Computed values

cubic LaTiO3 (Pm-3m) by LDA → electronic density of states near the Fermi level (within about 0.2 eV) 0.396 states/eV per atom
monoclinic TlFeSe2 (C2/m) by r2SCAN (remark: not the ground state; doubtful) → mean atomic volume 24.5 Å3/atom [experimental value: volume 25.75 Å³/atom (diffraction)]
orthorhombic In6P4SbAs (C222) by PBEsol → formation energy from the elements -0.16 eV/atom
orthorhombic TiRu3 (Imm2) by mBEEF → mean atomic volume 13.8 Å3/atom
monoclinic barium bismuth oxide (C2/m), (001) biaxial strain, ε = +1.5% by PBEsol → electronic density of states near the Fermi level (within about 0.2 eV) 0.066 states/eV per atom, strain energy 3.546 meV atom⁻¹, average in-plane stress (σxx + σyy)/2 (tensile > 0) 2.482 GPa
tetragonal Al2SnSe (I-42d), pressure: 4 GPa by HSE06 → computed bandgap 1.55 eV
hexagonal Zr6PtSe2 (P-62m) by SevenNet-l3i5 (machine-learned potential) → formation energy from the elements -0.86 eV/atom
tetragonal Mg2GePbP4 (I-4) by SevenNet-0 (machine-learned potential) → shear modulus (VRH average) 15.83 GPa, E_Hill 42.94 GPa, elastic modulus C11 65.49 GPa, elastic modulus C12 44.52 GPa, elastic modulus C13 41.71 GPa, elastic modulus C33 62.60 GPa